Ba3ThSe7 in Imm2, on the r2SCAN+rVV10 structure
functional: r2SCANh
theoretical E_gap: 1.76 eV

CsTa3O6(SeO3)2 in P-3m1
functional: HSE06+D3
theoretical E_gap: 4.25 eV

rhombohedral B6P in R-3m, on the r2SCAN structure
functional: DD-RSH-CAM
theoretical E_gap: 3.36 eV
experiment: band gap = 3.35 eV

monoclinic ZnB12O14(OH)10 in P21/c, on the r2SCAN+rVV10 structure
functional: G0W0@HSE06
theoretical E_gap: 9.91 eV

δ-CsSnI3, on the r2SCAN+rVV10 structure
functional: G0W0@r2SCAN, plus r2SCAN's shift by spin-orbit coupling
theoretical E_gap: 3.23 eV

triclinic Pb2V2O5(SeO3)2 in P-1, on the r2SCAN structure
functional: r2SCAN+DMFT at 600 K, paramagnetic
theoretical E_gap: 2.70 eV
experiment: Pb2V2O5(SeO3)2 (triclinic): band gap = 2.39 eV

monoclinic Ga2O3, on the r2SCAN structure
functional: PBE0
theoretical E_gap: 4.90 eV
experiment: band gap = 4.8 eV

chalcopyrite AgFeSe2 in I-42d, on the r2SCAN structure
functional: HSE
theoretical E_gap: 1.69 eV
experiment: band gap = 0.23 eV (chalcopyrite)

Ba3P3O10Cl in Pca21
functional: revPBE+D3
theoretical E_gap: 5.56 eV

cubic BaSrTi2O6 in Fm-3m
functional: GGA-PBEsol
theoretical E_gap: 1.83 eV
experiment: Ba0.5Sr0.5TiO3 (alloy, Pm-3m): optical gap = 3.2 eV (film, spin-coated at 8000 rpm on Si(100), annealed 850 C, reflectance Tauc plot)

tetragonal HgIn2Se4 in I-4, on the r2SCAN+rVV10 structure
functional: HISS
theoretical E_gap: 1.76 eV
experiment: band gap = 1.45 eV

orthorhombic AgVO2(IO3)2 in Pccn
functional: HSE06+D3
theoretical E_gap: 2.92 eV